First-principles data

Compound, Space group, System, Method, Remark, Result, experiment
trigonal titanium(IV) selenide, P-3m1, on the lattice of SnSe2, PBE+D3(BJ), -, average electron speed at the Fermi level 1.998 10⁵ m/s; modulus of rigidity (Hill average) 13.56 GPa; polycrystalline Young's modulus (Hill) 26.74 GPa; elastic constant C11 57.00 GPa; elastic constant C12 0.16 GPa; elastic constant C13 -2.89 GPa, "unstrained TiSe2 (trigonal, P-3m1): C11 = 120 GPa (single crystal, inelastic neutron scattering), C12 = 42 GPa (single crystal, inelastic neutron scattering)"
PtSTe, P3m1, -, LDA, doubtful, average electron speed at the Fermi level 4.664 10⁵ m/s, -
hexagonal vanadium carbide (VC2), P6/mmm, on the lattice of VB2, LDA, doubtful, average electron speed at the Fermi level 5.245 10⁵ m/s, -
TaN, P63mc, at 8 GPa, r2SCAN+SOC, doubtful, average electron speed at the Fermi level 2.820 10⁵ m/s, -
cubic Sr-Pb compound SrPb3, Pm-3m, +3% biaxial strain in the (111) plane, r²SCAN, doubtful, average electron speed at the Fermi level 5.252 10⁵ m/s, -
tetragonal PtCdSeTe, P4/mmm, on the lattice of PtGeSeTe, r²SCAN, doubtful, average electron speed at the Fermi level 10.09 10⁵ m/s, -
RuCoAl2, Fm-3m, -, GGA-PBEsol, -, average electron speed at the Fermi level 4.768 10⁵ m/s, -
trigonal MoSiC2, P3m1, -, GGA-PBE, -, average electron speed at the Fermi level 3.654 10⁵ m/s; modulus of rigidity (Hill average) 101.5 GPa; polycrystalline Young's modulus (Hill) 262.7 GPa; elastic constant C11 359.6 GPa; elastic constant C12 140.0 GPa; elastic constant C13 118.0 GPa, -
Mo2CoNi, Pmmm, -, GGA-PBEsol, doubtful, average electron speed at the Fermi level 3.217 10⁵ m/s, -
full-Heusler Co2FeAl, -, +1% uniaxial strain along [001], PBE+rVV10L, -, average electron speed at the Fermi level 6.389 10⁵ m/s; largest single-site spin moment (m_max) 2.751 Bohr magnetons, "CoFe0.5Al0.5 (Pm-3m): ordered moment = 2.68 μB (film, 10 nm, for Fe, 300 K, XMCD sum rules)"
rhombohedral Cu-Al compound CuAl, R-3m, -, LAK, doubtful, average electron speed at the Fermi level 8.964 10⁵ m/s, -
alpha-titanium, -, -, GGA-PBE, doubtful, average electron speed at the Fermi level 2.549 10⁵ m/s, -
Ta2IrAl, Pmmm, on the lattice of Ta2CuAl, GGA-PBE, doubtful, average electron speed at the Fermi level 4.079 10⁵ m/s, -
cubic Mo-W compound MoW3, Fm-3m, -, GGA-PBEsol, doubtful, average electron speed at the Fermi level 5.408 10⁵ m/s, -
rhombohedral PtCoOSe, R3m, "+2.25% uniaxial strain along [1-100], other dimensions held", r²SCAN, -, average electron speed at the Fermi level 4.242 10⁵ m/s, -
trigonal titanium molybdenum nitride (TiMoN2), P-3m1, -, GGA-PBEsol, doubtful, average electron speed at the Fermi level 3.520 10⁵ m/s, -
orthorhombic TaNbAsP, Imm2, -, GGA-PBE, -, average electron speed at the Fermi level 3.469 10⁵ m/s, -
trigonal Hg-Cu compound HgCu2, P-3m1, -, GGA-PBEsol, doubtful, average electron speed at the Fermi level 10.10 10⁵ m/s, -
tetragonal Au-In compound AuIn, P4/mmm, -, rSCAN, doubtful, average electron speed at the Fermi level 11.01 10⁵ m/s, -
simple cubic elemental antimony, -, -, rSCAN, -, average electron speed at the Fermi level 16.10 10⁵ m/s, -
L12 AuCu3, Pm-3m, -1.6% biaxial strain in the (001) plane, r²SCAN, doubtful, average electron speed at the Fermi level 8.709 10⁵ m/s, -
rhombohedral Ge3C, R3m, -, GGA-PBEsol, doubtful, average electron speed at the Fermi level 4.701 10⁵ m/s, -
trigonal hafnium molybdenum nitride (HfMoN2), P-3m1, -, revTPSS, doubtful, average electron speed at the Fermi level 3.507 10⁵ m/s, -
hexagonal hafnium zirconium nitride (HfZrN2), P-6m2, +1.6% biaxial strain in the (0001) plane, GGA-PBE, doubtful, average electron speed at the Fermi level 4.728 10⁵ m/s, -